At the r2SCAN level, B1 AgBr shows a V/N of 24.3 Å3/atom. In the lab, it shows a volume of 24.04 Å³/atom (diffraction).
At the PBEsol level, GaN (under 4 GPa pressure) shows a relative volume change of -2.004 %.
According to PBE, CoMnNb2Sb2 (space group No. 160) (+1.5% strain applied along the [11-20] axis) has a mean ε_trans of -0.439 %.
At the EAM (force field) level, Ag3Al2Ni3 (space group No. 25) (-1% equibiaxial strain in (001)) shows a V/N of 15.0 Å3/atom.
At the LAK level, Al8Fe4Zr (space group No. 139) (AFM, alternating (101) planes) shows a DOS near EF (about ±0.4 eV) of 0.598 states/eV per atom and a largest single-site spin moment (m_max) of 1.924 Bohr magnetons.
According to HSE06@PBE, GeO8Si2Zr (space group No. 119) has a theoretical smallest valence-to-conduction band gap at the same k-point of 2.809 eV.
At the MACE-MPA-0 (machine-learned potential) level, BaO6PbZr2 (space group No. 25) (-1% equibiaxial strain in (001)) shows a V/N of 15.2 Å3/atom.
At the PET-OMAD-S (machine-learned potential) level, ordered HfSi0.75Ge0.25 (space group No. 10) shows a formation energy of -0.54 eV atom⁻¹.